formula	symmetry	functional	remark	result	expt.
tetragonal BeGe2Ti2	P4/mbm, no. 127	DFT-r2SCAN	-	maximum local moment m_max 0.34 Bohr magnetons; μ_0M_s 0.00 T; magnitude of the spin polarization at the Fermi level 0.0 %; lowest energy among non-FM spin configurations, referenced to FM -5 meV per magnetic atom	-
rhombohedral manganese sesquioxide	R-3, no. 148	DFT-r2SCAN	-	maximum local moment m_max 3.91 Bohr magnetons; μ_0M_s 0.00 T; lowest energy among non-FM spin configurations, referenced to FM -80 meV per magnetic atom	Mn2O3 (Pbca): ordered moment = 4.2 μB (for Mn, 2 K, neutron powder diffraction)
tetragonal In5Ti2	P4/mbm, no. 127	r2SCAN+rVV10	-	maximum local moment m_max 0.77 Bohr magnetons; μ_0M_s 0.00 T; magnitude of the spin polarization at the Fermi level 0.0 %; lowest energy among non-FM spin configurations, referenced to FM -12 meV per magnetic atom	-
monoclinic CoS5U2	C2/c, no. 15	DFT-r2SCAN	-	maximum local moment m_max 1.87 Bohr magnetons; μ_0M_s 0.37 T; magnitude of the spin polarization at the Fermi level 100 %; lowest energy among non-FM spin configurations, referenced to FM 9 meV per magnetic atom	-
tetragonal F3Li3MnO	P4/nmm, no. 129	DFT-r2SCAN	-	maximum local moment m_max 4.05 Bohr magnetons; μ_0M_s 0.00 T; lowest energy among non-FM spin configurations, referenced to FM -119 meV per magnetic atom	-
tetragonal CaGe2MnNi	P4/nmm, no. 129	DFT-r2SCAN	-	maximum local moment m_max 3.66 Bohr magnetons; μ_0M_s 0.00 T; magnitude of the spin polarization at the Fermi level 0.0 %; lowest energy among non-FM spin configurations, referenced to FM -193 meV per magnetic atom	-
BaCrH3	Pm-3m	DFT-r2SCAN	-	maximum local moment m_max 3.27 Bohr magnetons; μ_0M_s 0.78 T; magnitude of the spin polarization at the Fermi level 2 %; lowest energy among non-FM spin configurations, referenced to FM 126 meV per magnetic atom	-
monoclinic AsGdP4	P2_1/m, no. 11	DFT-r2SCAN	-	maximum local moment m_max 7.04 Bohr magnetons; μ_0M_s 0.00 T; lowest energy among non-FM spin configurations, referenced to FM -3 meV per magnetic atom	-
tetragonal LaOPTc	P4/nmm, no. 129	DFT-r2SCAN	the magnetic order is undecided	maximum local moment m_max 0.29 Bohr magnetons; μ_0M_s 0.06 T; magnitude of the spin polarization at the Fermi level 14 %; lowest energy among non-FM spin configurations, referenced to FM 8 meV per magnetic atom	-
rhombohedral PbS2Ti	R-3m, no. 166	DFT-r2SCAN	the magnetic order is undecided	maximum local moment m_max 0.38 Bohr magnetons; μ_0M_s 0.07 T; magnitude of the spin polarization at the Fermi level 29 %; lowest energy among non-FM spin configurations, referenced to FM 1 meV per magnetic atom	-
tetragonal Br4MnRb2	I4/mmm, no. 139	r2SCAN+U+rVV10	-	maximum local moment m_max 4.51 Bohr magnetons; μ_0M_s 0.00 T; lowest energy among non-FM spin configurations, referenced to FM -29 meV per magnetic atom	-
orthorhombic Br4Li2Mn	Cmmm, no. 65	r2SCAN+U	-	maximum local moment m_max 4.57 Bohr magnetons; μ_0M_s 0.00 T; lowest energy among non-FM spin configurations, referenced to FM -1 meV per magnetic atom	-
tetragonal Ca3N4Zn	P4/mmm, no. 123	DFT-r2SCAN	-	maximum local moment m_max 0.25 Bohr magnetons; μ_0M_s 0.00 T; magnitude of the spin polarization at the Fermi level 0.0 %; lowest energy among non-FM spin configurations, referenced to FM -44.7 meV per magnetic atom	-
tetragonal GeLaTi	P4/nmm, no. 129	DFT-r2SCAN	-	maximum local moment m_max 0.81 Bohr magnetons; magnitude of the spin polarization at the Fermi level 21 %	-
Y2Os2I	P-6m2	r2SCAN+rVV10	the magnetic order is undecided	maximum local moment m_max 0.03 Bohr magnetons; μ_0M_s 0.02 T; magnitude of the spin polarization at the Fermi level 8 %; lowest energy among non-FM spin configurations, referenced to FM 0.0 meV per magnetic atom	-
orthorhombic Cs2P2Pd	Cmcm, no. 63	r2SCAN+rVV10	-	maximum local moment m_max 0.13 Bohr magnetons; μ_0M_s 0.00 T; magnitude of the spin polarization at the Fermi level 0.0 %; lowest energy among non-FM spin configurations, referenced to FM -10.8 meV per magnetic atom	-